Calculated properties

We ran GGA-PBEsol on ordered Tl3Ta0.5Nb0.5Se4 in P-43m, no. 215 and found that its directionally averaged hole effective mass (harmonic mean) is 0.662 m0, its ΔH_mix relative to Tl3NbSe4 (I-43m) and Tl3TaSe4 (I-43m) is 0.046 meV per atom and its highest Gamma-point phonon wavenumber of the calculated cell is 313.5 cm⁻¹.
When BeVMn in Ama2, no. 40 is calculated with MACE-MPA-0 (machine-learned potential), the G_H is 75.63 GPa, the isotropic Young's modulus in the Voigt–Reuss–Hill (VRH) scheme is 199.6 GPa, the ν_H is 0.319, the longitudinal acoustic velocity (polycrystalline average) is 6.937 km s⁻¹, the transverse sound velocity v_t of the polycrystalline aggregate is 3.575 km s⁻¹ and the Debye temperature from elastic constants is 540.0 K.
We ran GGA-PBEsol on SrBiSbO6 in P312, no. 149 and found that its computed minimum direct band gap is 1.992 eV.
We ran PBE+D3 on a (0 1 0)-oriented surface of potassium sulfhydrate in P21/m, no. 11 (slab thickness = 9.7 Å) and found that its VBM depth below vacuum is 4.91 eV.
In the lab, Ti2Pd3 (Cmcm) shows a = 14.33, b = 4.64, c = 4.61 Å (diffraction, on the paper's own axes). When Ti2Pd3 in Cmcm, no. 63 is calculated with GGA-PBEsol, the lattice parameter along the a axis is 14.09 angstrom, the length of lattice vector b is 4.690 angstrom, the unit-cell edge length c is 4.565 angstrom, the D_calc is 9.135 g/cm³, the mean distance to the closest neighbouring atom is 2.615 angstrom and the minimum distance between any two atoms is 2.594 angstrom.
We ran r²SCAN on a (11-20)-oriented surface of HfTaC2 in R-3m, no. 166 (slab thickness = 4.8 Å) and found that its D(E) averaged from about 0.2 eV below to about 0.2 eV above E_F is 0.411 states/eV per atom.
When indium monoantimonide in P4/nmm, no. 129 is calculated with WC, the D(E) averaged from about 0.2 eV below to about 0.2 eV above E_F is 0.267 states/eV per atom and the avg. Fermi velocity v_F is 6.360 10⁵ m/s.
We ran r²SCAN on N on the O site (N_O) (next to 1 Mg and 3 Zn) in ordered Mg0.5Zn0.5O in P3m1, no. 156 (5.56% N substitution) and found that its total magnetic moment per cell is 1 μB and its maximum spin magnetic moment on a single atom is 0.560 μB.